r2SCAN+D3(BJ) gives In4Ga2Se5S (P3m1) (at 8 GPa) a V/N of 23.2 Å3/atom.
HSE06 hybrid DFT gives Mg2TiSiN4 (Pmn21, orthorhombic) a cell length a of 6.364 Å, a unit-cell edge length b of 5.683 Å, a lattice constant c of 5.044 Å, a density of 3.288 g/cm^3 and an average distance from each atom to its closest neighbor of 1.840 Å.
rSCAN predicts that LiCa2AgCl6 (R3, rhombohedral) (-1% biaxial strain in the (0001) plane) (remark: doubtful) has a hole effective mass (harmonic mean over directions) of 3.894 m_e.
Measurements on MnSe (NaCl type, Fm-3m) find a band gap of 2.5 eV. DFT-LDA predicts that MnSe (manganese selenide) (R-3m, rhombohedral) has a calculated band-gap energy of 0.35 eV.
PBEsol+D3(BJ) gives InGa3N4 (Pmm2) a V/N of 12.5 Å3/atom.
SevenNet-l3i5 (machine-learned potential) gives Mn5Pt (Pmmm, orthorhombic) a GH of 91.52 GPa, a Young's modulus E in the Hill approximation of 244.7 GPa, a polycrystalline Poisson's ratio ν (Hill average) of 0.337, a vL (polycrystal) of 5.936 km/s, a S-wave velocity of the polycrystalline material of 2.946 km/s and a Debye temperature (elastic) of 426.1 K.
HSE06+D3 gives Bi3SbSe2Te4 (Pm, monoclinic) (-2% biaxial strain in the (010) plane) a largest Se–ligand distance in the first coordination shell of 3.079 Å.
DFT (PBEsol) gives LaV2Si2C (P4/mmm, tetragonal) (on the lattice of LaW2Si2C) an electronic density of states near the Fermi level (within about 0.2 eV) of 0.744 states/eV per atom.
SOGGA predicts that Na2FeGeS4 (C2, monoclinic) (spins parallel) has a net magnetization of 0.50 μB per atom.
DFT (PBEsol) predicts that MnCoPtAl (F-43m, cubic) (+0.5% biaxial strain in the (110) plane) has a density of 10.74 g/cm^3, an average distance from each atom to its closest neighbor of 2.556 Å, a shortest Al–neighbor distance in the first coordination shell of 2.555 Å, a largest Al–ligand distance in the first coordination shell of 2.575 Å and an out-of-plane strain ε⊥ for the (110) orientation of -0.387 %.
rVV10 predicts that carbon dioxide phase III (at 6 GPa) has a hole effective mass (harmonic mean over directions) of 2.067 m_e.
In the lab, KTaO3 (Pm-3m) shows a shear modulus of 124 GPa, a Young's modulus of 316 GPa, a C11 of 393.6 GPa, a C12 of 102.7 GPa (cubic perovskite, single crystal, Brillouin scattering) and a C44 of 107.1 GPa. r2SCAN meta-GGA gives KTaO3 (Pm-3m) a GH of 135.0 GPa, a Young's modulus E in the Hill approximation of 333.6 GPa, a C11 of 462.9 GPa, a C12 of 84.13 GPa and a C44 of 107.3 GPa.
r2SCAN meta-GGA predicts that YIn2AlAs4 (I4/mmm) has a density of 5.943 g/cm^3, an average distance from each atom to its closest neighbor of 2.695 Å, a cell length a of 5.702 Å, a lattice constant c of 11.09 Å and an average As-site bond length (first coordination sphere) of 2.784 Å.
r2SCAN meta-GGA predicts that Na4Ag2I5Cl (C2/m, monoclinic) has a formation enthalpy of -1.25 eV atom⁻¹.
DFT-LDA gives Pb2AlNbO6 (Fm-3m, cubic) (remark: doubtful: it includes the strain energy of another functional's geometry) a formation enthalpy of -2.48 eV atom⁻¹.
r2SCAN meta-GGA gives B2 RhIn (+0.5% biaxial strain in the (110) plane) an electronic density of states near the Fermi level (within about 0.2 eV) of 0.578 states/eV per atom, a mean Fermi speed of 3.937 10⁵ m/s, a total energy per atom referenced to zero strain of 0.422 meV per atom and a half-trace of the in-plane stress tensor (compression negative) of 1.041 GPa.